Computed values

According to r2SCAN, gray tin (Sn) (shear strain of +4.5% between the [110] and [001] directions) has a mean NN distance of 2.824 angstrom, a minimum first-shell coordination distance d_min of Sn of 2.824 angstrom and a distance from Sn to its farthest first-shell neighbor of 2.866 angstrom.
According to r2SCAN, ScZnRhO4 [Imma] ((100)-plane biaxial strain: -0.75%) has an E_strain of 1.030 meV per atom and a mean in-plane stress σ∥ (positive = tensile) of -1.945 GPa.
According to HSE06, TaWGe [P4/nmm] (on the lattice of TaVGe) has a calculated band gap of 0.00 eV.
According to r2SCAN, HfZrMoRh [P4mm] has a cell parameter a of 3.290 angstrom, a lattice parameter c of 6.595 angstrom, a density of 10.90 g/cm^3, a mean NN distance of 2.844 angstrom, a minimum first-shell coordination distance d_min of Zr of 2.850 angstrom and a distance from Zr to its farthest first-shell neighbor of 2.869 angstrom.
According to PBEsol, LaAgSi [I-4m2] (remark: doubtful) has a bulk resistivity × MFP, c direction of 47.78 10⁻¹⁶ Ω m².
At the HSE06 level, CdZn3Se4 [P-4m2] ((110)-plane biaxial strain: -1.5%) shows a calculated smallest direct gap of 2.011 eV, an E_strain of 2.485 meV per atom and a mean in-plane stress σ∥ (positive = tensile) of -1.098 GPa. When CdZn3Se4 (alloy, F-43m) is measured, the band gap is 2.46 eV (film, 15 K, photoluminescence).
At the r2SCAN+rVV10 level, AcLuTe3 [Cmcm] shows an atomic volume of 34.0 A^3/atom.
According to PET-OMat-S (machine-learned potential), YHfB4 [P6/mmm] has a lowest optical phonon frequency at Γ (imaginary shown as negative) of 166.1 cm⁻¹.